Computed values

Calculations on AlHfTe2 (P-3m1) with r²SCAN yield a mass density of 7.04 g cm⁻³, an energy relative to competing phases of 412 meV/atom, a cohesion energy of 3.99 eV/atom and an electronic DOS g(EF) of 0.37 per eV per atom.

With r²SCAN, we obtain for a (102) slab of ThSc8La7O24 (P-1) an E_surf of 1.2 J m-2.

Calculations on Li6BaCa3P2N8 (P-3m1) with r²SCAN yield a modulus of rigidity of 63 GPa and an E of 149 GPa.

Calculations on Ga3Tl2Hf10C6 (P-6m2) with r²SCAN yield a mass density of 11.97 g cm⁻³, a cohesion energy of 6.63 eV/atom and an electronic DOS g(EF) of 0.235 per eV per atom.

With GGA-PBEsol, we obtain for Mo2Ti2SiB6 (Cmmm) a net spin moment of 0.0 μB per atom.

Calculations on Au3Er3Sb4 (I-43d) with r²SCAN (remark: 4f levels left out) yield a computed Eg of 0.8 eV.

With r²SCAN, we obtain for Ba24ThZr2RuO32 (P4/mmm) a modulus of rigidity of 38 GPa and an E of 97 GPa.

Calculations on plumbojarosite (PbFe6S4O28H12) with r2SCAN+U+rVV10 yield a formation energy of the most stable exchange antisite pair of 3.58 eV.

With r2SCANh, we obtain for TaGaO4 (I41md) a computed smallest direct band-gap energy Eg,dir of 3.84 eV, a mass density of 8.09 g cm⁻³ and an energy relative to competing phases of 40 meV/atom.

Calculations on Al2ScLuO6 (Pmn21) with HSE (remark: without LO-TO splitting) yield a top zone-centre optical mode of 738 1/cm.

With r2SCAN+rVV10, we obtain for RbB5C (P4/m) a cell volume per atom of 10 Å³ per atom.

Calculations on Bi4LaK5Te10 (I41/a) with HSE yield a computed Eg (with SOC) of 1.28 eV.

With r²SCAN, we obtain for Rh3Y5 (P4/mmm) a mass density of 6.50 g cm⁻³, a cohesion energy of 5.26 eV/atom and an electronic DOS g(EF) of 0.829 per eV per atom.

Calculations on YNiTl (Pmma) with r²SCAN yield a computed Eg of 0.0 eV.

With r²SCAN, we obtain for Be3Mo (P63/mmc) a cell volume per atom of 10 Å³ per atom.

Calculations on Tl2W3O12 (Pbcn) with r2SCAN+U yield a formation enthalpy of -1.7 eV/atom.

With r2SCAN+rVV10, we obtain for Al6AsP5 (C2) a B0 of 89 GPa.

Calculations on AcPb2Br2F5 (P63/mmc) with r2SCAN+rVV10 yield a mass density of 6.88 g cm⁻³, an energy relative to competing phases of 87 meV/atom and a cohesion energy of 4.64 eV/atom.

Calculations on SrBa2As2 (P21/c) with r2SCAN+rVV10 yield a mass density of 4.18 g cm⁻³, an energy relative to competing phases of 65 meV/atom and a cohesion energy of 3.79 eV/atom.

With r²SCAN, we obtain for a (010) slab of IrBaAs2 (Cmcm) a workfunction of 4.2 eV.

Calculations on SiSe2 (C2/c) with HSE06+D3 yield a cell volume per atom of 26 Å³ per atom. Experiment gives SiSe2 (Ibam) a volume of 28.28 Å³/atom (diffraction).

With r2SCAN+rVV10, we obtain for ZnCdSb2 (P212121) a formation enthalpy of 0.0 eV/atom.

With r2SCAN+U, we obtain for the neutral point defect V_O in CrCs2O4 (Pnma) a ΔM_tot per vacancy of 0.00 μB.

Calculations on PtPbF6 (R-3) with r2SCAN+rVV10 yield a B0 of 65 GPa.